compound & symmetry & case & measured & theory & remark & result \\
\hline
LaPd2Si2 & I4/mmm & - & - & DFT-PBE & - & volume 19 Å³/atom \\
ZnSiCS & - & film with its surfaces parallel to the (11$\bar{2}$0) planes, roughly 8 angstroms thick, using the ordered phase's crystallographic axes & - & HSE06@PBE & - & ionization potential 5.4 eV \\
TaS$_2$ & No. 166 & - & TaS2 (P63/mmc): formation enthalpy -354 kJ/mol (powder, Kubaschewski's thermochemical tables) & vdW-DF2 & - & formation energy -1.2 eV/atom \\
Bi2Sb2Se3Te3 & - & sheet & - & DFT-PBE & - & lattice constant a 4.242 Å; lattice constant b 7.370 Å; height between the outermost atoms 7.386 Å \\
PbSi$_5$C$_6$(10$\bar{1}$0) surface & No. 157 & t$_{film}$ = 14.4 Å & - & DFT (r2SCAN) & doubtful: it includes the strain energy of another functional's geometry & surface energy 2.5 J/m2 \\
wurtzite MgTe(10$\bar{1}$0) surface & - & t$_{film}$ = 15.8 Å & - & DFT-PBE & - & ionization potential 5.8 eV \\
spinel CdCr$_2$Se$_4$ & - & neutral Cd vacancy (V$_{\mathrm{Cd}}$), 28-atom host supercell, chemical potentials taken from the elemental phases & - & DFT (LDA) & doubtful: it includes the strain energy of another functional's geometry & formation energy 2.0 eV \\
Ge2MoSiO6 & - & sheet & - & rVV10 & doubtful: it includes the strain energy of another functional's geometry & energy of mixing from GeMoO3 and GeSiO3 as such sheets 127.4 meV/atom \\
FeCo$_4$ & No. 71 & - & - & DFT-PBE & - & volume 11 Å³/atom \\
Ta$_5$NbN$_3$ & No. 8 & S at the N position (S$_{\mathrm{N}}$) (site 2 of 2), 1 of 9 replaced & - & DFT-PBE & - & lattice constant a 5.370 Å; lattice constant b 9.353 Å; lattice constant c 5.005 Å; mean distance from the doped site to its 6 nearest neighbours 2.323 Å; change in volume per atom 3.488 % \\
NaBi & - & film with its surfaces parallel to the (110) planes, ~12 Å thick ({100} of the parent cubic lattice) & - & PBE+rVV10L & - & work function 3.6 eV \\
In$_3$PAs$_2$ & No. 119 & - & - & DFT (r2SCAN) & - & electron effective mass 0.03 m_e \\
Mg2ZnO3 & P-1 & neutral O vacancy (site 2 of 4), 24-atom cell, from the pure elements & - & LAK & doubtful: it includes the strain energy of another functional's geometry & formation energy 6.6 eV \\
ordered W$_{0.5}$Mo$_{0.5}$S$_{0.5}$Se$_{1.5}$ & No. 156 & - & - & DFT (LDA) & - & calculated widest gap near the Fermi level 0.650 eV; calculated gap between filled and empty levels 0.650 eV \\
ordered Cd$_{0.2}$Zn$_{0.8}$Se(11$\bar{2}$0) surface & No. 160 & t$_{film}$ = 4.0 Å & - & SCAN & - & ionization potential 6.0 eV \\
Hf$_3$CN$_2$(001) surface & No. 71 & t$_{film}$ = 19.3 Å & - & DFT (LDA) & - & calculated band gap 0.0 eV \\